Calculated properties

## RhPd3Bi8 (#12)
PET-MAD-S 1.6 (machine-learned potential) results
shear modulus (VRH average): 8.47 GPa
VRH-averaged elastic modulus E: 23.61 GPa
maximum zone-centre vibrational frequency of the computational cell: 112.3 cm-1
ν_VRH: 0.393
polycrystalline longitudinal sound velocity: 2.069 km/s
speed of sound (shear waves, polycrystal): 0.868 km/s

## HgAg2SiS4 (#31)
MACE-MPA-0 (machine-learned potential) results
shear modulus (VRH average): 14.23 GPa
VRH-averaged elastic modulus E: 38.99 GPa
ν_VRH: 0.370
polycrystalline longitudinal sound velocity: 3.666 km/s
speed of sound (shear waves, polycrystal): 1.666 km/s
Debye temperature from elastic wave velocities: 196.1 K

## Al9TaTi2 (#69)
EAM (force field) results
remark: doubtful: it relaxed to a cell whose proportions differ from the given one's by over 8%
shear modulus (VRH average): 15.98 GPa
VRH-averaged elastic modulus E: 44.97 GPa
ν_VRH: 0.407
polycrystalline longitudinal sound velocity: 4.891 km/s
speed of sound (shear waves, polycrystal): 1.935 km/s
Debye temperature from elastic wave velocities: 254.6 K

## Pb2Fe (#140)
HSE06 results
remark: doubtful
shear modulus (VRH average): 23.53 GPa
VRH-averaged elastic modulus E: 61.34 GPa
C11: 86.55 GPa
C12: 41.08 GPa
C13: 31.67 GPa
C33: 87.08 GPa

## Sn2Ge7Si3 (#156)
PBEsol results
shear modulus (VRH average): 43.50 GPa
VRH-averaged elastic modulus E: 106.7 GPa
C12: 36.47 GPa
C13: 25.90 GPa
C33: 151.2 GPa
C44: 34.80 GPa

## B4N2PAs (R3m)
SevenNet-l3i5 (machine-learned potential) results
remark: doubtful: it relaxed to a cell whose proportions differ from the given one's by over 8%
shear modulus (VRH average): 96.90 GPa
VRH-averaged elastic modulus E: 249.9 GPa
C11: 259.6 GPa
C12: 148.1 GPa
C13: 118.5 GPa
C33: 560.4 GPa

## KPN2 (#227)
PET-MAD-S 1.6 (machine-learned potential) results
shear modulus (VRH average): 113.7 GPa
VRH-averaged elastic modulus E: 282.3 GPa
C11: 264.3 GPa
C12: 140.7 GPa
C44: 170.9 GPa
ν_VRH: 0.241

## In6AsSb5 (#25)
PET-MAD-S 1.6 (machine-learned potential) results
shear modulus (VRH average): 21.36 GPa
VRH-averaged elastic modulus E: 55.37 GPa
ν_VRH: 0.296
calculated Vickers hardness (empirical relation): 3.226 GPa
polycrystalline longitudinal sound velocity: 3.622 km/s
speed of sound (shear waves, polycrystal): 1.949 km/s

## GaRu2YSi (#107)
MACE-MPA-0 (machine-learned potential) results
shear modulus (VRH average): 51.67 GPa
VRH-averaged elastic modulus E: 134.0 GPa
C11: 180.8 GPa
C12: 82.05 GPa
C13: 75.92 GPa
C33: 161.0 GPa

## YMgTlCl6 (#149)
PET-OMat-S (machine-learned potential) results
shear modulus (VRH average): 7.19 GPa
VRH-averaged elastic modulus E: 18.87 GPa
C11: 36.38 GPa
C12: 17.46 GPa
C13: 11.19 GPa
C33: 16.16 GPa

## β-beryllium monoxide
PBEsol results
shear modulus (VRH average): 128.4 GPa
VRH-averaged elastic modulus E: 318.5 GPa
C11: 330.6 GPa
C12: 135.3 GPa
C13: 115.3 GPa
measured: BeO (P63mc): shear modulus = 162 GPa, Young's modulus = 345 GPa (sintered ceramic)

## BiAg5F8 (#12)
PBEsol results
shear modulus (VRH average): 5.75 GPa
VRH-averaged elastic modulus E: 16.33 GPa
ν_VRH: 0.421
polycrystalline longitudinal sound velocity: 2.515 km/s
speed of sound (shear waves, polycrystal): 0.930 km/s

## SrCO3 (strontium carbonate) (#11)
MACE-MPA-0 (machine-learned potential) results
shear modulus (VRH average): 24.06 GPa
VRH-averaged elastic modulus E: 63.64 GPa
maximum zone-centre vibrational frequency of the computational cell: 1418 cm-1
ν_VRH: 0.323
polycrystalline longitudinal sound velocity: 5.125 km/s
speed of sound (shear waves, polycrystal): 2.622 km/s
measured: SrCO3 (Pnma): longitudinal speed of sound = 5.3 km/s (isotropic average from Brillouin elastic constants), transverse speed of sound = 2.8 km/s (isotropic average from Brillouin elastic constants); SrCO3 (strontianite (aragonite type), Pnma): shear modulus = 32 GPa (single crystal, 298 K, from single-crystal stiffnesses, Brillouin spectroscopy)

## Mg2GeSe4 (#121)
PET-OMat-S (machine-learned potential) results
shear modulus (VRH average): 11.45 GPa
VRH-averaged elastic modulus E: 29.99 GPa
C11: 40.35 GPa
C12: 15.89 GPa
C13: 23.35 GPa
C33: 30.82 GPa

## GaSiCN (#156)
PBEsol results
shear modulus (VRH average): 143.0 GPa
VRH-averaged elastic modulus E: 348.3 GPa
C11: 417.9 GPa
C12: 115.2 GPa
C13: 74.71 GPa

## InAuNi2 (#123)
SevenNet-l3i5 (machine-learned potential) results
shear modulus (VRH average): 36.89 GPa
VRH-averaged elastic modulus E: 101.5 GPa
C11: 184.4 GPa
C12: 121.0 GPa
C13: 118.6 GPa
C33: 150.0 GPa

## TlHg2LiSe4 (#121)
optB88-vdW results
shear modulus (VRH average): 10.22 GPa
VRH-averaged elastic modulus E: 27.94 GPa
C11: 40.36 GPa
C12: 31.93 GPa
C13: 31.31 GPa
C33: 45.27 GPa

## Ag2GeTe2O (Cmc21)
PBEsol results
shear modulus (VRH average): 15.16 GPa
VRH-averaged elastic modulus E: 39.53 GPa
ν_VRH: 0.304
polycrystalline longitudinal sound velocity: 2.958 km/s
speed of sound (shear waves, polycrystal): 1.571 km/s
Debye temperature from elastic wave velocities: 178.2 K

## In2Ir (#140)
SevenNet-0 (machine-learned potential) results
shear modulus (VRH average): 19.07 GPa
VRH-averaged elastic modulus E: 53.50 GPa
C11: 134.9 GPa
C12: 75.27 GPa
C13: 74.15 GPa
C33: 110.4 GPa

## WPtCd (P4/nmm)
MACE-MPA-0 (machine-learned potential) results
shear modulus (VRH average): 29.96 GPa
VRH-averaged elastic modulus E: 83.91 GPa
C11: 273.5 GPa
C12: 111.4 GPa
C13: 92.92 GPa
C33: 168.6 GPa

## ZnAu2SiTe4 (#121)
PBEsol results
shear modulus (VRH average): 17.84 GPa
VRH-averaged elastic modulus E: 48.44 GPa
C11: 71.38 GPa
C12: 47.30 GPa
C13: 50.32 GPa
C33: 70.78 GPa

## AlFeMn2 (#123)
MACE-MPA-0 (machine-learned potential) results
remark: doubtful: it relaxed to a cell whose proportions differ from the given one's by over 8%
shear modulus (VRH average): 58.85 GPa
VRH-averaged elastic modulus E: 154.5 GPa
C11: 210.8 GPa
C12: 71.26 GPa
C13: 131.1 GPa
C33: 148.2 GPa

## Al6NiFe2Mn3 (#65)
MACE-MPA-0 (machine-learned potential) results
shear modulus (VRH average): 74.25 GPa
VRH-averaged elastic modulus E: 186.0 GPa
maximum zone-centre vibrational frequency of the computational cell: 346.5 cm-1
E_mix (ref. MnFeAl2 and MnNiAl2, both P4/mmm): -0.737 meV per atom
ν_VRH: 0.253
polycrystalline longitudinal sound velocity: 6.376 km/s

## La3O4Br (#123)
PET-MAD-S 1.6 (machine-learned potential) results
shear modulus (VRH average): 21.31 GPa
VRH-averaged elastic modulus E: 57.22 GPa
C11: 135.3 GPa
C12: 56.74 GPa
C13: 28.02 GPa
C33: 79.64 GPa